PBE+D3(BJ) gives WZrS$_3$Se [P3m1] a volume per atom of 19.9 Å3/atom.
revPBE predicts that MnCo [Pm$\bar{3}$m] has a DOS near E$_F$ (about ±0.2 eV) of 0.856 states/eV per atom, a ⟨v$_F$⟩ of 3.272 10⁵ m/s, a spin polarization around the Fermi energy of 84.43 % and a largest single-site spin moment (m$_{max}$) of 2.823 μB.
MS2 gives Nowotny–Juza LiMgAs (+1.5% uniaxial strain parallel to [001]) a volume per atom of 19.6 Å3/atom.
DFT-PBE predicts that ordered In$_{0.5}$Ga$_{0.25}$Al$_{0.25}$O [P$\bar{3}$1m] has a ΔE relative to the P$\bar{3}$m1 configuration of -3.697 meV/atom.
DFT-PBE gives MgCd2 [Fd-3m] a DOS near E$_F$ (about ±0.2 eV) of 0.318 states/eV per atom.
DFT-PBE gives R8 Ge a DOS near E$_F$ (about ±0.2 eV) of 0.141 states/eV per atom, a Hill-averaged shear modulus G$_H$ of 39.39 GPa, a modulus of elasticity (Hill average) of 95.56 GPa, a relative energy vs. the P43212 polymorph of -0.52 meV/atom, a polycrystalline Poisson's ratio ν (Hill average) of 0.213 and an empirical-model Hv of 5.948 GPa. Experiment gives Ge (Fd-3m) a shear modulus of 53.82 GPa (298 K, quasi-isotropic), a Poisson's ratio of 0.207 (isotropic average of measured elastic constants) and a Knoop hardness of 7.65 GPa. Experiment gives Ge (cubic, Fd-3m) a Young's modulus of 130.3 GPa (298 K).
SevenNet-0 (machine-learned potential) gives SnCO$_4$ [P2] a compression modulus of 70 GPa.
DFT-PBE predicts that HfWCSn [R3m] (remark: doubtful: it includes the strain energy of another functional's geometry) has a ΔE$_f$ of -0.25 eV atom⁻¹.
GFN1-xTB (tight binding) gives ordered Ge$_{0.3}$Si$_{0.7}$ [Cm] (biaxial ε$_∥$ = +1%, (100) plane) a harmonic mean of the directional hole effective masses of 0.237 m_e, an E$_{strained}$ − E$_{unstrained}$ of 2.185 meV/atom and a mean in-plane normal stress in the tension-positive convention of 1.518 GPa.
DFT-r2SCAN predicts that LaGdV$_2$O$_6$ [P4/mmm] (at a pressure of 4 GPa) (remark: not the ground state; doubtful) has a DOS near E$_F$ (about ±0.2 eV) of 0.814 states/eV per atom and a spin polarization around the Fermi energy of 40.81 %.
MACE-MPA-0+D3(BJ) (machine-learned potential) gives ordered Hf$_{0.5}$Zr$_{0.5}$Se$_2$ [P$\bar{4}$m2] a volume per atom of 23.1 Å3/atom.
rSCAN predicts that huntite-type LaFe$_3$B$_4$O$_{12}$ (remark: not the ground state) has a total magnetic moment per atom of 0.75 Bohr magnetons per atom.
DFT-PBEsol gives rutile VO$_2$ (+2% uniaxial deformation along [001], cell otherwise fixed) a total magnetic moment per atom of 0.33 Bohr magnetons per atom.
PET-OMat-S (machine-learned potential) gives Ce$_4$MnFe$_3$Si$_4$ [P$\bar{4}$m2] a compression modulus of 80 GPa.
HSE06@PBE predicts that CaGa2Se4 [I-4] has a theoretical E$_{gap}$ of 3.15 eV.
PBE+D3 gives zinc-blende SrO a ΔE$_f$ of -2.61 eV atom⁻¹. As measured, SrO (Fm-3m) has a formation enthalpy of -592 kJ/mol, or -3.068 eV/atom (298 K, Kubaschewski thermochemical tables).
DFT-r2SCAN predicts that MgSc$_2$HfO$_6$ [P$\bar{3}$m1] (lattice parameters set to MgAl$_2$HfO$_6$ values) has a theoretical E$_g$^dir of 3.820 eV.
DFT-PBE predicts that Ba$_3$HfZr$_2$O$_9$ [P4/mmm] has a ΔE$_f$ of -3.30 eV atom⁻¹.
revTPSS predicts that WSO$_6$ [P4mm] (remark: doubtful: it includes the strain energy of another functional's geometry) has a ΔE$_f$ of -1.15 eV atom⁻¹.
DFT-PBE predicts that B1 CdTe has a volume per atom of 28.7 Å3/atom. Experiment gives CdTe (F-43m) a volume of 34.01 Å³/atom (diffraction).
MACE-MPA-0 (machine-learned potential) predicts that Cs$_4$SnPb$_3$Br$_{12}$ [Im$\bar{3}$m] has a ΔE$_f$ of -1.44 eV atom⁻¹.
PET-MAD-S 1.6 (machine-learned potential) predicts that Ga2NP [Pmc21] has a volume per atom of 15.4 Å3/atom.
DFT-PBEsol predicts that Cd2HgF6 [P-3m1] has a static ε$_r$ of 9.5.
revPBE predicts that Sc$_3$AlO$_6$ [Cm] (remark: doubtful: it includes the strain energy of another functional's geometry) has a ΔE$_f$ of -3.12 eV atom⁻¹.
DFT-PBE gives SnPtSe$_4$ [P$\bar{3}$m1] (remark: doubtful: it includes the strain energy of another functional's geometry) a ΔE$_f$ of -0.31 eV atom⁻¹.
DFT-PBEsol predicts that TaNb$_2$CN$_2$ [Imm2] (biaxial ε$_∥$ = -3%, (001) plane) has a volume per atom of 10.4 Å3/atom.
DFT-PBE predicts that GaAlSb2 [Cm] (+2% biaxial strain in the (001) plane) (remark: doubtful) has a maximum distance from Al to its first-shell neighbors of 2.885 Å.
DFT-r2SCAN gives A15 Nb$_3$Au a volume per atom of 17.7 Å3/atom. Experiment gives Nb3Au (Pm-3n) a volume of 17.66 Å³/atom (diffraction).
WC gives AlGa$_2$As$_3$ [I$\bar{4}$m2] a theoretical E$_g$^dir of 0.831 eV.
DFT (LDA) gives CrMn$_2$GaN [P4/mmm] (-3% biaxial (001) strain at constant perpendicular cell length) a total magnetic moment per atom of 0.32 Bohr magnetons per atom.
rev-vdW-DF2 gives Sc$_3$InAl$_2$N$_6$ [C2] (-3% uniaxial strain parallel to [001]) an electron band mass of 0.46 m_e.
DFT-PBE gives Pb$_4$Sn$_3$Te$_7$ [C2/m] (+3% uniaxial strain parallel to [100]) an E$_{strained}$ − E$_{unstrained}$ of 7.538 meV/atom and a uniaxial stress (tension positive) of 2.267 GPa.